First-principles data

According to PET-OMAD-S (machine-learned potential), alpha-B6O (under biaxial strain of -1% in the (0001) plane) has a direction-averaged lattice contribution to the thermal conductivity at 300 K of 211.5 W/m·K, an in-plane (⊥ c) lattice thermal conductivity at 300 K of 226.1 W/m·K, a c-axis κ_lat at 300 K of 182.3 W/m·K and an isotopically pure lattice thermal conductivity κ_pure at 300 K, averaged over x, y and z of 246.6 W/m·K.
At the PET-OMat-S (machine-learned potential) level, CaF2 (space group Fm-3m, No. 225) (at p = 2 GPa) shows a direction-averaged lattice contribution to the thermal conductivity at 300 K of 8.968 W/m·K and an isotopically pure lattice thermal conductivity κ_pure at 300 K, averaged over x, y and z of 9.012 W/m·K. In the lab, CaF2 (fluorite, Fm-3m) at ambient pressure shows a thermal conductivity of 10 W/(m K) (273 K).
At the PET-OMat-S+D3(BJ) (machine-learned potential) level, NaNbS2 (space group P63/mmc, No. 194) (-1.5% uniaxial strain parallel to [0001]) shows a direction-averaged lattice contribution to the thermal conductivity at 300 K of 14.29 W/m·K, an in-plane (⊥ c) lattice thermal conductivity at 300 K of 17.54 W/m·K, a c-axis κ_lat at 300 K of 7.798 W/m·K and an isotopically pure lattice thermal conductivity κ_pure at 300 K, averaged over x, y and z of 14.37 W/m·K.
According to PET-OMat-S (machine-learned potential), rhombohedral Al4C3 (space group R-3m, No. 166) has a direction-averaged lattice contribution to the thermal conductivity at 300 K of 23.12 W/m·K, an in-plane (⊥ c) lattice thermal conductivity at 300 K of 24.50 W/m·K, a c-axis κ_lat at 300 K of 20.36 W/m·K and an isotopically pure lattice thermal conductivity κ_pure at 300 K, averaged over x, y and z of 23.17 W/m·K.
At the PET-OMat-S+D3(BJ) (machine-learned potential) level, spinel ZnAl2Se4 shows a direction-averaged lattice contribution to the thermal conductivity at 300 K of 8.359 W/m·K and an isotopically pure lattice thermal conductivity κ_pure at 300 K, averaged over x, y and z of 8.605 W/m·K.
At the PET-MAD-S 1.6 (machine-learned potential) level, CdAs2 (space group I4122, No. 98) (at p = 0.5 GPa) shows a direction-averaged lattice contribution to the thermal conductivity at 300 K of 3.153 W/m·K, an in-plane (⊥ c) lattice thermal conductivity at 300 K of 2.497 W/m·K, a c-axis κ_lat at 300 K of 4.466 W/m·K and an isotopically pure lattice thermal conductivity κ_pure at 300 K, averaged over x, y and z of 3.173 W/m·K.
According to PET-OMAD-S (machine-learned potential), rutile SnO2 has a direction-averaged lattice contribution to the thermal conductivity at 300 K of 36.72 W/m·K, an in-plane (⊥ c) lattice thermal conductivity at 300 K of 30.75 W/m·K, a c-axis κ_lat at 300 K of 48.66 W/m·K and an isotopically pure lattice thermal conductivity κ_pure at 300 K, averaged over x, y and z of 38.70 W/m·K. In the lab, it shows a thermal conductivity of 0.302 W/(cm K) (ceramic, 310.5 K, 98 wt% SnO2, bulk density 6.56 g/cm3), a thermal conductivity of 55 W/(m K) (rutile, in the basal plane) and a thermal conductivity of 51.4 W/(m K) (tetragonal, single crystal, along c, 298 K, laser flash).
At the PET-OMat-S (machine-learned potential) level, B2AlN3 (space group Imm2, No. 44) shows a direction-averaged lattice contribution to the thermal conductivity at 300 K of 111.3 W/m·K and an isotopically pure lattice thermal conductivity κ_pure at 300 K, averaged over x, y and z of 117.2 W/m·K.
At the PBEsol level, ZnSe (at p = 1.5 GPa) shows a direction-averaged lattice contribution to the thermal conductivity at 300 K of 21.39 W/m·K and an isotopically pure lattice thermal conductivity κ_pure at 300 K, averaged over x, y and z of 22.57 W/m·K. When ZnSe (F-43m) at ambient pressure is measured, the thermal conductivity is 18 W/(m K) (300 K, CVD material).
At the PBEsol level, rhombohedral BaTiO3 (at p = 7.5 GPa) (remark: doubtful) shows a direction-averaged lattice contribution to the thermal conductivity at 300 K of 6.516 W/m·K, an in-plane (⊥ c) lattice thermal conductivity at 300 K of 6.435 W/m·K, a c-axis κ_lat at 300 K of 6.678 W/m·K and an isotopically pure lattice thermal conductivity κ_pure at 300 K, averaged over x, y and z of 6.543 W/m·K. As measured, BaTiO3 (P4mm) at ambient pressure has a thermal conductivity of 4.8 W/(m K) (250 K), a thermal conductivity of 5.5 W/(m K) (in the basal plane, 300 K, steady state) and a thermal conductivity of 2.6 W/(m K) (single crystal, along c, 295 K, frequency-domain thermoreflectance).
At the PET-OMat-S (machine-learned potential) level, wurtzite CdS (space group P63mc, No. 186) (under biaxial strain of +1% in the (0001) plane) shows a direction-averaged lattice contribution to the thermal conductivity at 300 K of 15.06 W/m·K, an in-plane (⊥ c) lattice thermal conductivity at 300 K of 14.80 W/m·K, a c-axis κ_lat at 300 K of 15.59 W/m·K and an isotopically pure lattice thermal conductivity κ_pure at 300 K, averaged over x, y and z of 15.72 W/m·K. Measurements on unstrained CdS (P63mc) find a thermal conductivity of 20 W/(m K) (300 K, approximate) and a thermal conductivity of 20 W/(m K) (along c, 300 K). Measurements on unstrained CdS (greenockite, P63mc) find a thermal conductivity of 14 W/(m K) (in the basal plane).
According to PBEsol, zinc-blende BAs has a direction-averaged lattice contribution to the thermal conductivity at 300 K of 1165 W/m·K and an isotopically pure lattice thermal conductivity κ_pure at 300 K, averaged over x, y and z of 1329 W/m·K. Measurements on BAs (F-43m) find a thermal conductivity of 11.4 W/(cm K) (zincblende).